Computed values

Compound  Symmetry  Case  experiment  Method  Result
rocksalt CaTe  Fm-3m, No. 225  -  volume = 31.93 Å³/atom (diffraction)  SCAN  cell volume per atom 32.3 Å^3/atom
hawleyite (CdS)  -  +1% isotropic strain within the (111) plane  -  Stillinger-Weber (force field)  elastic strain energy 2.111 meV/atom; mean in-plane stress σ_∥ (positive = tensile) 1.342 GPa
tantalum vanadium carbide TaVC  P3m1, No. 156  -  -  r2SCAN  electronic DOS in a window of about ±0.2 eV centered on the Fermi energy 0.320 states/eV per atom; average band velocity magnitude at E_F 2.939 10⁵ m/s; Hill-averaged shear modulus G_H 126.1 GPa; E_VRH 323.7 GPa; elastic modulus C11 470.1 GPa; elastic modulus C12 154.6 GPa
zincblende CSi  -  +1.6% uniaxial deformation along [110]  unstrained CSi (β, F-43m): thermal conductivity = 4.9 W/(cm K)  PET-MAD-S 1.6 (machine-learned potential)  isotropic average of the lattice thermal conductivity tensor at 300 K 445.6 W/(m K); Tr(κ_L)/3 at 300 K with zero isotopic mass variance 505.2 W/(m K)